Simulation summary

According to r2SCAN+SOC, the (100) surface plane of SrRuPF (P4/nmm) (thickness t = 10.0 Å) (remark: doubtful: it includes the strain energy of another functional's geometry) has a surface formation energy of 1.31 J/m^2.

At the r2SCAN-L level, the (110) surface plane of ScNbRuRh (F-43m) (thickness t = 13.4 Å) (remark: doubtful) shows an electronic density of states near the Fermi level (within about 0.2 eV) of 0.770 states/eV per atom.

At the HSE level, MgLu2Ge2 (P4/mbm) shows a calculated bandgap energy of 0.00 eV.

According to HSE, a neutral As interstitial in In4Ga3PAs6 (P1) (28-atom cell) (remark: doubtful: a missing or small moment may come from starting with too little spin, or none) has a calculated E<sub>LUMO</sub> − E<sub>HOMO</sub> of 0.000 eV, a total spin magnetic moment of the cell of 0.000 Bohr magnetons and a maximum atom-resolved spin moment of 0.000 Bohr magnetons.

According to r²SCAN, substitutional indium on the tin site (InSn) (site 3 of 3) in ScMn<sub>6</sub>Sn<sub>6</sub> (P6/mmm) (substitution level 1/18) (remark: doubtful) has a substitutional energy of 0.16 eV.

At the r²SCAN level, Ni substituting for Cu in CaCu3Ir4O12 (Im-3) (1 in 6) shows an electronic density of states near the Fermi level (within about 0.4 eV) of 0.653 states/eV per atom.

According to HISS, LaYPo<sub>2</sub> (P4/mmm) (remark: doubtful: the k-mesh, or the interpolation on it, may be too coarse) has an electronic density of states near the Fermi level (within about 0.4 eV) of 0.678 states/eV per atom.

At the DFT-LDA level, substitutional nickel on the lithium site (NiLi) in Li<sub>2</sub>CuAsS<sub>4</sub> (I-42m) (substitution level 1/8) (remark: doubtful) shows a calculated E<sub>LUMO</sub> − E<sub>HOMO</sub> of 0.000 eV.

At the GAM level, the (101) surface of Hf3Si2 (P4/mbm) (4.8 Å film) shows an electronic density of states near the Fermi level (within about 0.2 eV) of 0.932 states/eV per atom.

At the r²SCAN level, Ag<sub>4</sub>Al<sub>5</sub> (I4/mmm) shows an a of 8.599 Å, a cell parameter along the c axis of 4.023 Å, a density of 6.324 g/cm3, a mean nearest-neighbour distance of 2.792 Å and a minimum interatomic distance of 2.776 Å.

At the revTPSS level, the (100) surface of PbSnO3 (C2/m) (18.8 Å film) shows a calculated minimum direct energy gap of 2.232 eV. In the lab, bulk PbSnO3 (Fd-3m) shows a band gap of 2.8 eV (powder, UV-vis diffuse reflectance).

According to MACE-MPA-0 (machine-learned potential), a neutral rhodium vacancy (Vac<sub>Rh</sub>) in VRh<sub>3</sub> (P6<sub>3</sub>/mmc) (24-atom simulation cell, V-rich chemical potentials) has a ΔE<sub>f</sub> of 1.69 eV.